Simulation summary

GdPdCd (P-62m, hexagonal) / DFT-PBE / average volume per atom: 23 A^3/atom [experiment: volume 21.67 Å³/atom (diffraction)]
Bi2CdFeO6 (R3, rhombohedral) / DFT-r2SCAN / average volume per atom: 14 A^3/atom
VO (Cmcm) / DFT-r2SCAN / average volume per atom: 10 A^3/atom [experiment: VO (Fm-3m): volume 8.74 Å³/atom (diffraction)]
Eu2BrClF2 (Pmma, orthorhombic) / DFT-r2SCAN / average volume per atom: 20 A^3/atom
RbCoF4 (P4/mbm, tetragonal) / DFT-HSE06 / average volume per atom: 15 A^3/atom
O3-potassium chromium disulfide / r2SCAN+rVV10 / average volume per atom: 20 A^3/atom [experiment: volume 19.99 Å³/atom (diffraction)]
B2 LaAg / DFT-r2SCAN / average volume per atom: 28 A^3/atom [experiment: volume 26.58 Å³/atom (diffraction)]
CsIn3As2Se2 (I-4m2) / r2SCAN+rVV10 / average volume per atom: 31 A^3/atom
Na5LaSe4 (I-42d) / r2SCAN+rVV10 / average volume per atom: 25 A^3/atom
RbLi2I3 (P-4m2, tetragonal) / r2SCAN+rVV10 / average volume per atom: 35 A^3/atom
KNi2BeAs (I4/mmm, tetragonal) / r2SCAN+rVV10 / average volume per atom: 19 A^3/atom
GdAlWO6 (Pc, monoclinic) / r2SCAN+U / average volume per atom: 12 A^3/atom
YTiGe (P4/nmm, tetragonal) / r2SCAN+rVV10 / average volume per atom: 21 A^3/atom [experiment: volume 20.85 Å³/atom (diffraction)]
zircon-type scandium orthovanadate / DFT-r2SCAN / average volume per atom: 12 A^3/atom [experiment: volume 11.72 Å³/atom (diffraction)]
NaHgBi (P6_3/mmc, hexagonal) / DFT-r2SCAN / average volume per atom: 32 A^3/atom
MnPt3Si (P4/nmm, tetragonal) / DFT-PBE / average volume per atom: 15 A^3/atom